Calculated properties

Calculations on CuCdSe2 (space group R3m) with PET-OMat-S (machine-learned potential) yield a C44 of 9.37 GPa, a VRH Poisson's ratio of 0.405, a v_L (polycrystal) of 3.443 km/s, a transverse sound velocity v_t of the polycrystalline aggregate of 1.377 km/s and a Θ_D (elastic) of 159.2 K.
With PBE, we obtain for W2MoO9 (space group P-3m1) (+0.75% biaxial strain in the (0001) plane) a calculated lowest direct bandgap of 0.439 eV.
Calculations on CdSnP2 (space group P-4m2) (at 2 GPa) with MS2 yield a calculated lowest direct bandgap of 0.494 eV. When CdSnP2 (chalcopyrite, I-42d) at ambient pressure is measured, the band gap is 1.17 eV (298 K, direct).
With PET-MAD-S 1.6 (machine-learned potential), we obtain for V2H (space group C2/m) (+3% biaxial strain in the (001) plane) an average volume per atom of 10 Å^3/atom.
Calculations on TaTi2NbSi8 (space group Amm2) with PBEsol yield a volumetric mass density of 5.774 g/cc, a nearest-neighbor distance averaged over all atoms of 2.501 Å, an a-axis length of 7.152 Å, a b of 3.524 Å, a lattice parameter c of 13.56 Å and an average nearest-neighbor distance at the 10-coordinate Ta site of 2.695 Å.
Calculations on GeSiCSn (space group R3m) with rev-vdW-DF2 yield a formation energy from the elements of 0.2 eV/atom.
Calculations on TiS (space group P-6m2) (+1% uniaxial strain along [0001]) with GFN1-xTB (tight binding) yield an average volume per atom of 16 Å^3/atom. In experiments on unstrained TiS (R-3m), the volume is 14.86 Å³/atom (diffraction).
With PET-OMAD-S (machine-learned potential), we obtain for MgNi2AgGe2 (space group Pmn21) (+2.25% shear strain between [100] and [010]) an E(ε) − E(0) of 0.211 meV/atom and a shear component of the stress tensor of 0.205 GPa.